DFT results

1. intermetallic TiMo5 (space group #65), same cell size and shape as HfMo5: r2SCAN density of states within about 0.2 eV of the Fermi level 0.471 states/eV per atom, shear modulus (Hill average) 92.47 GPa, Young's modulus (Hill average) 240.3 GPa, Poisson's ratio (Hill average) 0.299, longitudinal speed of sound in a polycrystal 6.011 km/s, transverse speed of sound in a polycrystal 3.216 km/s
2. Sc2Co4SnGe (scandium cobalt tin germanide) (space group #129), same cell size and shape as Sc2Ir4SnGe: r2SCAN mean distance to the nearest neighbour 2.717 Å, mean distance from the Co site to its 12 nearest neighbours 2.835 Å
3. intermetallic YCo3 (space group #166): WC net magnetic moment 0.87 μB per atom [experiment: net moment 0.45 μB/atom (by vibrating-sample magnetometry, on a powder)]
4. C13H12Cl2N2OZn (space group #2), P = 2 GPa: r2SCAN+rVV10 mean electron effective mass 4.78 electron masses
5. IrNi5 (space group P-62m), +1.5% biaxial strain in the (0001) plane: LDA net magnetic moment 0.60 μB per atom
6. intermetallic MnFe2Zn3 (space group #65): PBEsol+DMFT largest lasting moment of a d shell in the paramagnet 2.984 μB, largest instantaneous moment of a d shell 3.236 μB
7. CuSn2Sb3 (copper tin antimonide) (space group #9): PBEsol density of states within about 0.4 eV of the Fermi level 0.174 states/eV per atom
8. Nb9AsO25 (space group P4/n): HSE06 theoretical smallest direct gap 3.889 eV, hole mass (harmonic mean over directions) 3.659 m_e